DFT results

With PBE, we obtain for AlB2P3 in Imm2, no. 44 a transverse wave speed c_T in a polycrystalline solid of 5.877 km s⁻¹ and a Debye temperature (elastic) of 793.5 K.
With r2SCAN, we obtain for fluorite-type PtGa2 in Fm-3m (+2.25% shear strain between [110] and [001]) a calculated band gap of 0.00 eV. When unstrained PtGa2 (CaF2 type, Fm-3m) is measured, the band gap is 0 eV (a metal, no gap).
With PET-OMAD-S (machine-learned potential), we obtain for GaSc2C2 in I4/mmm, no. 139 (remark: without LO-TO splitting) a top zone-centre optical mode of 687 1/cm.
Calculations on ordered Ta0.5Nb0.5C in P-6m2, no. 187 with LDA yield an E_f of -0.24 eV/atom.
With r2SCAN, we obtain for β-AlLi in Fd-3m, no. 227 (uniaxial strain ∥ [111]: -3%) an electrical resistivity at 300 K of 28.6 μΩ cm. Measurements on unstrained AlLi (NaTl type, Fd-3m) find a resistivity of 10 μΩ cm (approximate value).
Calculations on L12 Zn3Nb with PET-OMAD-S (machine-learned potential) yield a volume per atom of 14.6 Å³ per atom. When Zn3Nb (Pm-3m) is measured, the volume is 15.22 Å³/atom (diffraction).
With PBEsol, we obtain for 3C-SiC (+2% strain along the [110] axis, no transverse cell relaxation) a reciprocal of the direction-averaged inverse hole effective mass of 0.489 m_0, an elastic strain energy of 6.116 meV atom⁻¹ and a σ (uniaxial, tension positive) of 9.608 GPa. In experiments on unstrained SiC (3C, F-43m), the hole mass is 0.45 m_e.
With LDA, we obtain for fluorite-type BaF2 (uniaxial strain ∥ [110]: +1.5%) an electron effective mass of 0.48 m_0.